Cs₂CuInCl₆ (#44) by r2SCAN+rVV10 -> density 4.02 g/cm³, energy above competing phases 15 meV/atom, cohesive energy 3.34 eV/atom
ordered In₀.₂₅Ga₀.₇₅N (#31) by HSE06 -> volume 12.3 Å³ per atom
kyawthuite (BiSbO4) (C2/c) by r2SCAN+rVV10 -> lowest optical vibration at Γ 59 cm⁻¹, highest vibration at Γ, with the longitudinal shift 776 cm⁻¹
Hf2IBr3 (Pmn21) by r2SCAN+rVV10 -> volume 27.0 Å³ per atom
Sc₂Hf₅O₁₃ (#1) by r²SCAN -> density 8.76 g/cm³, energy above competing phases 30 meV/atom, cohesive energy 7.63 eV/atom
alpha-NaMnO2 (C2/m) by r2SCAN+U -> density 4.23 g/cm³, energy above competing phases -70 meV/atom [experiment: NaMnO2 (β, Pmmn): density = 4.2 g/cm³]
Ba₂MnIF₅ (#12) by HSE06 -> formation energy -3.21 eV per atom
BiTeBr (#156) by r2SCAN+D3 -> computed band gap 1.46 eV [experiment: band gap = 0.54 eV]
Li2SiS3 (Cmc21) by r2SCAN+rVV10 -> density 1.98 g/cm³, energy above competing phases -14 meV/atom, cohesive energy 4.09 eV/atom [experiment: density = 1.97 g/cm³ (equilibrium orthorhombic, calculated from lattice parameters)]
LiPtGa₂ (#225) by PBE -> formation energy -0.61 eV per atom
Tl₂ZnCl₄ (#121) by r²SCAN -> density 4.95 g/cm³, energy above competing phases 34 meV/atom, cohesive energy 2.82 eV/atom
Ni₂PdF₆ (#136) by r2SCAN+U -> volume 12.1 Å³ per atom
Sr2CoFeO6 (P4/mmm) by r²SCAN -> net magnetic moment 0.64 μB per atom [experiment: SrFe0.5Co0.5O3 (alloy, Pm-3m): saturation moment per atom = 0.6 μB]
SrOsO2N (P2/m) by r²SCAN (remark: the magnetic order is undecided) -> net magnetic moment 0.00 μB per atom
Cs₂RbLiSn₄ (#63) by HSE06 -> computed least direct gap 1.42 eV
KGaO₂ (#122) by r²SCAN -> energy to give off solid K2O 2.43 eV per formula unit
double perovskite Mn₂ScSbO₆, transition: Néel by r2SCAN+rVV10 fit to orders, Monte Carlo -> Néel temperature by the fit to orders 44 K
Li₂CrMoO₄ (#166) by r2SCAN+U -> largest atomic moment 2.44 μB, magnetisation 0.00 T, lead of parallel spins over the best other order -208 meV per magnetic atom
ScRhZn2 (Fm-3m) by r²SCAN -> density 7.67 g/cm³, energy above competing phases 147 meV/atom, cohesive energy 3.63 eV/atom, states at Fermi level 0.70 per eV per atom
AgPS (#82) by r2SCANh -> net magnetic moment 0.00 μB per atom
Pt₄AlSi (#141) by r²SCAN -> computed band gap 0.00 eV
HfZr₂TaAl₃ (#187) by r²SCAN -> density 7.96 g/cm³, energy above competing phases 63 meV/atom, cohesive energy 5.61 eV/atom, states at Fermi level 0.59 per eV per atom
Ca(OH)₂-II by r2SCAN+rVV10 -> volume 9.3 Å³ per atom [experiment: Ca(OH)2 (P-3m1): volume = 10.96 Å³/atom (diffraction)]
Cd2MnBr6 (P-31m) by r2SCAN+rVV10 -> volume 28.0 Å³ per atom